Calculations on tetragonal MgFeGaS4 (magnesium iron gallium sulfide) (I-4) with r2SCAN yield a largest atom-resolved magnetic moment of 3.62 Bohr magnetons, a net magnetization of 0.00 T and an E(lowest non-FM order) − E(FM) of -32 meV per magnetic atom.

Calculations on rhombohedral Li5NCl2 (R-3m) with DD-r2SCANH yield a bandgap difference (lowest direct − fundamental, DD-r2SCANH) of 0.11 eV.

Calculations on Co2RuO4 (Imma) with r2SCAN (remark: the magnetic order is undecided) yield a largest atom-resolved magnetic moment of 2.34 Bohr magnetons, a net magnetization of 0.00 T, an absolute spin polarisation at the Fermi level of 0.0 % and an E(lowest non-FM order) − E(FM) of -1 meV per magnetic atom.

With r2SCAN, we obtain for monoclinic K2SnGe2O7 (C2/c) a magnetization M of 0.00 μB/atom.

With PBE0, we obtain for B2SO6 (Fdd2) a V/N of 10.0 Å^3/atom.

With r2SCAN+D4, we obtain for monoclinic H2SCl2O4 (Cm) a calculated direct band gap of 3.65 eV.

With r2SCAN, we obtain for orthorhombic TbAsS (Pnma) a mass per unit volume of 7.03 g/cm^3, an energy relative to the most stable decomposition products of -73 meV atom⁻¹ and a D(EF) of 0.00 per eV per atom.

With r2SCAN, we obtain for tetragonal Th2O2NH (P-4m2) a mass per unit volume of 9.53 g/cm^3, an energy relative to the most stable decomposition products of -62 meV atom⁻¹ and an E_coh per atom of 6.92 eV per atom.

Calculations on Na2H(OH) (P2/m) with PBE yield a calculated direct band gap of 3.94 eV.

With r2SCAN, we obtain for triclinic AuMo3SeI5 (P-1) a formation energy of -0.43 eV per atom.

Calculations on Li3Al2H8(BH4) (Cmc21) with r2SCAN yield a formation energy of -0.24 eV per atom.

Calculations on rhombohedral Tl3ReO5 (thallium rhenium oxide) (R-3) with r2SCAN yield a V/N of 25.7 Å^3/atom.

With r2SCAN, we obtain for orthorhombic LuY2O4I (Cmcm) an electronic dielectric permittivity εel (r2SCAN meta-GGA) of 4.21.

With r2SCAN, we obtain for monoclinic Ba2Mn3CoAs4 (barium manganese cobalt arsenide) (C2/c) a formation energy of -0.86 eV per atom.

Calculations on pseudocubic cadmium indium selenide with HSE06 yield a calculated band gap of 1.82 eV. Experiment gives it a band gap of 1.55 eV (photocurrent spectral response in a photoelectrochemical cell).

Calculations on SrHSeI (P63mc) with r2SCAN+rVV10 yield a formation energy of -1.30 eV per atom.

Calculations on monoclinic AgCrPS5 (C2/m) with r2SCAN+rVV10 yield a mass per unit volume of 3.49 g/cm^3, an energy relative to the most stable decomposition products of 103 meV atom⁻¹, an E_coh per atom of 3.63 eV per atom and a D(EF) of 0.31 per eV per atom.

With PBE, we obtain for CuMnF4 (C2/m) a mass per unit volume of 4.23 g/cm^3, an energy relative to the most stable decomposition products of 43 meV atom⁻¹, an E_coh per atom of 3.98 eV per atom and a D(EF) of 0.28 per eV per atom.

Calculations on Li10Be2O7 (P-1) with PBE yield a formation energy of -1.99 eV per atom.

Calculations on KLi(OCN)2 (C2/m) with r2SCAN yield a formation energy of -1.04 eV per atom.

With r2SCAN+U, we obtain for tetragonal Cs2VF6 (cesium vanadium fluoride) (I4/mmm) a calculated direct band gap of 1.46 eV.

Calculations on rhombohedral magnesium fluorozirconate (MgZrF6) (R-3) with r2SCAN yield a formation energy of -3.97 eV per atom.

With r2SCAN+rVV10, we obtain for orthorhombic TlCuHfSe3 (thallium copper hafnium selenide) (Cmcm) a V/N of 23.2 Å^3/atom.

Calculations on trigonal vanadium dibromide (VBr2) (P-3m1) with HSE06+D3 yield a calculated band gap of 3.99 eV.